Crystal	Space group	Case	Functional	Remark	Result	expt.
Ba4Si3O10	I4/mmm	-	MACE-MPA-0 (machine-learned potential)	without LO-TO splitting	maximum zone-center phonon frequency (no LO-TO splitting) 663 1/cm	-
MoNi2Al	P4/mmm	-	HSE06	without LO-TO splitting	maximum zone-center phonon frequency (no LO-TO splitting) 333 1/cm	-
TiSn2Se6	#12	biaxial ε∥ = -3%, (001) plane	r2SCAN+rVV10	without LO-TO splitting	maximum zone-center phonon frequency (no LO-TO splitting) 278 1/cm	-
YC2	#65	-	PBEsol	doubtful: the cells may differ in a second way, such as a distortion that only some of them made, so their differences needn't come from the stated change	mean atomic volume 10.7 Å^3/atom	YC2 (I4/mmm): volume = 13.95 Å³/atom (diffraction)
RbSrCO3F	#187	with the lattice vectors of KSrCO3F	HSE06@PBE	-	theoretical direct gap Eg,dir 6.113 eV	-
Ta3CrMo2	#123	-	PET-OMat-S (machine-learned potential)	-	heat of formation -0.11 eV per atom	-
HfIr2Ga	#139	-2.4% (001) biaxial strain, out-of-plane dimension fixed	r2SCAN+D3(BJ)	-	density of electronic states g(E) within roughly 0.2 eV on either side of the Fermi level 0.219 states/eV per atom; mean Fermi velocity ⟨vF⟩ 9.335 10⁵ m/s; ΔE vs. the undeformed cell 31.77 meV/atom; direction-averaged in-plane stress σip (positive for tension) -14.54 GPa	-
ordered In0.2Al0.8Sb	#44	biaxial ε∥ = +3%, (001) plane	r2SCANh	-	theoretical direct gap Eg,dir 1.542 eV	-
YInSe3	#160	-	HLE16	doubtful	mean electronic dielectric constant ε∞ 6.455; isotropically averaged refractive index n(λ → ∞) 2.541	-
KAg2SbCl6	#148	-	PET-MAD-S 1.6 (machine-learned potential)	-	mean atomic volume 30.3 Å^3/atom	-
Re2CoAl3	#123	-	r2SCAN+SOC	-	density of electronic states g(E) within roughly 0.2 eV on either side of the Fermi level 0.725 states/eV per atom	-
HfTaAl2	#123	-	HSE06	-	density of electronic states g(E) within roughly 0.2 eV on either side of the Fermi level 0.413 states/eV per atom	-
Ga3AlPAs3	#160	under an applied pressure of 6 GPa	HSE06	-	theoretical direct gap Eg,dir 2.170 eV	-
Na2TlInI4	#10	-	LDA	-	theoretical direct gap Eg,dir 2.210 eV	-
WVC2	#25	-	r2SCAN+SOC	-	mean atomic volume 9.8 Å^3/atom	-
Hf2CuB2	#65	-	PET-OMAD-S (machine-learned potential)	-	mean atomic volume 12.5 Å^3/atom	-
Sc2Pt2Zn	#12	-	HSE06	-	mean atomic volume 18.1 Å^3/atom	-
ordered Ta0.625Nb0.375	#123	-	WC	-	density of electronic states g(E) within roughly 0.2 eV on either side of the Fermi level 1.403 states/eV per atom	-
Ti3Ru4Ta	#47	-	PBEsol	-	Debye temperature ΘD from the average sound velocity 448.6 K	-
NbNiPd	#107	-	r2SCAN	-	mean atomic volume 14.5 Å^3/atom	-
NaCd2AlSe3S	#8	-	r2SCAN+rVV10	-	CBM effective mass 0.18 m_0	-
Li2CrOBr5	#8	-	revPBE0	doubtful: it relaxed to a cell whose proportions differ from the given one's by over 8%	mean atomic volume 32.3 Å^3/atom	-
GaAu2Cu9	P-3m1	-	r2SCAN	-	crystal density 11.21 g/cm³; average nearest-neighbor distance 2.588 Å; lattice parameter a 5.246 Å; unit-cell parameter c 6.437 Å; mean bond length between the Ga site and its 12 nearest neighbours 2.599 Å	-
Nb2VSi2	#127	-	HSE06	doubtful: it includes the strain energy of another functional's geometry	heat of formation -0.73 eV per atom	-
base-centered orthorhombic (BCO) NiTi	-	biaxial ε∥ = -1%, (001) plane	r2SCAN	-	lattice parameter a 2.869 Å; cell length b 9.280 Å; unit-cell parameter c 4.024 Å; crystal density 6.607 g/cm³; average nearest-neighbor distance 2.525 Å; smallest first-neighbour distance of nickel 2.525 Å	unstrained NiTi (austenite, Pm-3m): density = 6.45 g/cm³ (typical value for wire)
ζ′-Au5Sn	-	-	r2SCAN	-	mean atomic volume 18.4 Å^3/atom	volume = 17.88 Å³/atom (diffraction)
ordered BaS0.25Se0.75	#65	-	PBEsol	-	theoretical bandgap energy 1.86 eV	-
SrIrAl4Si2	#123	-	r2SCAN-L	-	density of electronic states g(E) within roughly 0.2 eV on either side of the Fermi level 0.222 states/eV per atom	-
NICl	P-1	-	DD-RSH-CAM	-	theoretical bandgap energy 3.58 eV	-
IrAsTe	#31	biaxial ε∥ = +2%, (100) plane	r2SCAN	-	lattice parameter a 3.887 Å; cell length b 5.168 Å; unit-cell parameter c 6.334 Å; crystal density 10.30 g/cm³; average nearest-neighbor distance 2.565 Å; smallest first-neighbour distance of arsenic 2.521 Å	unstrained IrAsTe (pyrite-type derivative): density = 11.19 g/cm³ (298 K, X-ray density)
AgCuMgSnTe4	#82	ε_[001] = +1%, uniaxial	PBEsol	without LO-TO splitting	maximum zone-center phonon frequency (no LO-TO splitting) 254 1/cm	-
AgPN2	#122	-	PBEsol	-	elastic stiffness c13 165.0 GPa; elastic stiffness c33 274.0 GPa; elastic stiffness c44 104.7 GPa; isotropic Poisson ratio (VRH) 0.317; longitudinal wave velocity of the polycrystalline aggregate 6.978 km s⁻¹; transverse elastic wave velocity in the polycrystal 3.614 km s⁻¹	-